DFT results

At the rev-vdW-DF2 level, the (110) surface of rock-salt InP [Fm-3m] (3.9 Å film) shows a work function of 4.93 eV. As measured, InP (F-43m) has a work function of 4.65 eV ((110) face).
According to DFT (LDA), a two-dimensional crystal of Nb2PdS6 [C2/m] (1-layer slab) has a work function of 5.96 eV.
At the DFT-PBE level, the (100) surface of Pt2CuAl6 [I4/mmm] (6.2 Å film) shows a work function of 4.49 eV.
At the DFT-PBEsol level, the (110) surface of B2 CdCa [Pm-3m] (13.3 Å thick film) shows a work function of 3.25 eV.
According to DFT-PBEsol, the (001) surface of PdPtTe4 [P2_1/c] (13.3 Å thick film) has a work function of 4.61 eV.
At the DFT-PBEsol level, the (11-20) surface of AlCuNi [P3m1] (6.7 Å thick film) shows a work function of 4.50 eV.
According to DFT-PBE, the (0001) surface of 4H-Au [P63/mmc] (12.0 Å film) has a work function of 5.35 eV. As measured, Au (Fm-3m) has a work function of 4.9 eV (value at 0 K).
At the DFT-PBEsol level, the (100) surface of Mn2Sb (dimanganese antimonide) [P4/nmm] (3.9 Å thick film) (remark: not the ground state) shows a work function of 4.22 eV.
According to DFT (LDA), a (100) thin film of MnO2 (manganese dioxide) (ca. 9 Å thick) (remark: not the ground state) has a work function of 6.76 eV.
According to PBE+D3, a (10-10) film of Mg2ZnO3 (about 10 Å thick ({211} on the underlying cubic axes), with Cu for the outermost Mg) has a work function of 5.92 eV.
At the PBE+D3 level, the (110) surface of fcc copper (3.9 Å thick film) shows a work function of 4.41 eV. As measured, it has a work function of 4.48 eV (single crystal, (110) face, photoelectric yield).
At the DFT (LDA) level, the (110) surface of TaTiSi4 [F222] (6.2 Å thick film) shows a work function of 4.47 eV.